DFT results

Na3H6TaO7 in R3 was studied in LDA, where its electron band mass equals 0.54 m_0. tetragonal WAs in I4<sub>1</sub>md was studied in PW91, where its density of states within about 0.2 eV of the Fermi energy equals 0.627 states/eV per atom and its Fermi-surface average of v<sub>F</sub> equals 4.092 10⁵ m/s. tetragonal CrTiPb<sub>2</sub>O<sub>6</sub> in P4/mmm was studied in SevenNet-0 (machine-learned potential) (remark: without LO-TO splitting), where its top zone-centre optical mode equals 449 cm-1. tetragonal HgCs<sub>2</sub>O<sub>2</sub> in I4/mmm was studied in PBE, where its atomic volume equals 30.2 A^3/atom. In experiments on it, the volume is 27.46 Å³/atom (diffraction).